Calculated properties

[DFT (PBEsol)] Ta3SbO10 [No. 25], -1.2% uniaxial strain along [001]: longest distance from O to its first shell of neighbours = 2.194 Å, mean transverse strain = 0.337 %
[SevenNet-0 (machine-learned potential)] Ni3Cu5 [P2/m], +0.75% biaxial strain in the (010) plane: volume = 11 Å³ per atom
[DFT (PBEsol)] GaAlAs2 [No. 156], P3m1 order with 50% unlike pairs: energy relative to the P3m1 order with 33% unlike pairs = 0.633 meV/atom
[PET-OMat-S (machine-learned potential)] ZrCr2N3 [No. 164]: bulk modulus = 182 GPa
[DFT-LDA] Fe3Co3AsP2 [Pm] (remark: doubtful: it includes the strain energy of another functional's geometry): formation energy = -0.5 eV per atom
[DFT (PBEsol)] Cu6SnSi [No. 25], +1.2% uniaxial strain along [010]: lattice constant a = 4.122 Å, lattice constant b = 5.538 Å, lattice constant c = 4.484 Å, density = 8.567 g/cm³, mean distance to the nearest neighbour = 2.534 Å, shortest distance from Cu to its first shell of neighbours = 2.498 Å
[DFT (PBEsol)] RuIr2NbO8 [No. 35], -1% biaxial strain in the (001) plane: density of states within about 0.4 eV of the Fermi level = 0.419 states/eV per atom, energy relative to the unstrained cell = 2.471 meV/atom, mean in-plane stress, positive in tension = -3.379 GPa
[DFT (PBE)] VAlSe3 [R32]: density of states within about 0.2 eV of the Fermi level = 0.530 states/eV per atom, spin polarisation near the Fermi level = 99.24 %, largest spin moment on one atom = 2.378 μB
[DFT (PBE)] NbP [No. 187], +0.5% biaxial strain in the (0001) plane: volume = 16 Å³ per atom
[DFT (PBE)] YSb [No. 225], on the lattice of ScSb: density of states within about 0.2 eV of the Fermi level = 0.149 states/eV per atom
[r2SCAN meta-GGA] MgZnO2 [No. 166], -1.5% biaxial strain in the (0001) plane: energy relative to the unstrained cell = 5.439 meV/atom, mean in-plane stress, positive in tension = -6.094 GPa
[DFT-LDA] Pd5AuSn2 [No. 25], at 2.5 GPa: density of states at the Fermi level = 0.404 states/eV per atom
[DFT-LDA] NbWS3Se [P3m1]: volume = 18 Å³ per atom
[DFT (PBE)] Sc4InN5 [No. 166], -3% biaxial strain in the (0001) plane, other dimensions held (remark: doubtful: the gap is so narrow that the bands may be inverted): hole mass (harmonic mean over directions) = 0.389 m_e
[MACE-MPA-0 (machine-learned potential)] Mg3Cd5O8 [No. 6] (remark: without LO-TO splitting): highest zone-center phonon = 535 cm⁻¹
[RPBE] Ni [No. 225], -0.8% uniaxial strain along [001]: magnetic moment = 0.6 μB per atom; vs observed: unstrained Ni (Fm-3m): saturation moment per atom = 0.6 μB (bulk)
[RPBE] Hf3TiO8 [Cmmm]: volume = 11 Å³ per atom
[DFT (PBEsol)] CsO [No. 71], +1% uniaxial strain along [001]: lowest optical phonon at the zone centre (negative if imaginary) = 69.91 cm⁻¹, mean electronic relative permittivity = 3.281, long-wavelength refractive index (mean over directions) = 1.811
[SevenNet-0 (machine-learned potential)] GaAlO3 [R-3], R-3 order with 38% unlike pairs: volume = 9 Å³ per atom
[DFT (PBE)] Ta6Cr3Mn3C2 [No. 44]: magnetic moment = 0.2 μB per atom
[DFT (PBEsol)] Ag3Cu3Al2 [R-3m], -3.6% biaxial strain in the (0001) plane, other dimensions held: mean in-plane stress, positive in tension = -14.02 GPa
[PW91] Sn4C3Ge [No. 215] (remark: doubtful: it includes the strain energy of another functional's geometry): formation energy = 0.8 eV per atom
[DFT (PBE)] IrCuAl2 [No. 123], at 2 GPa: volume = 13 Å³ per atom
[HSEsol] GaAl5P3As3 [No. 156]: theoretical smallest direct gap = 2.204 eV
[HSE06@PBE] SnSiO4 [No. 65]: theoretical smallest direct gap = 4.037 eV
[GW (G₀W₀@PBE)] Pb2ZrTiO6 [Amm2]: theoretical band gap = 2.6 eV
[WC] LiNiAl2 [No. 225]: lowest optical phonon at the zone centre (negative if imaginary) = 217.1 cm⁻¹
[HSE06@PBE] SiSn [P-6m2]: theoretical band gap = 0.5 eV
[WC] Mg2AgCd [No. 225]: volume = 19 Å³ per atom
[r2SCAN meta-GGA] AuBSe2 [P3m1]: formation energy = 0.2 eV per atom
[PBE+D3(BJ)] Sn2S3Se [Cm], +1.5% biaxial strain in the (100) plane, other dimensions held: theoretical smallest direct gap = 1.112 eV
[rev-vdW-DF2] FeSe [No. 129], -1.5% uniaxial strain along [110] (remark: doubtful): lattice constant a = 3.615 Å, lattice constant c = 5.511 Å, density = 6.216 g/cm³, mean distance to the nearest neighbour = 2.299 Å, shortest distance from Se to its first shell of neighbours = 2.299 Å, longest distance from Se to its first shell of neighbours = 2.299 Å; vs observed: unstrained FeSe (P4/nmm): a = 3.769, c = 5.516 Å (powder, 300 K, synchrotron X-ray diffraction), density = 6.7 g/cm³ (300 K)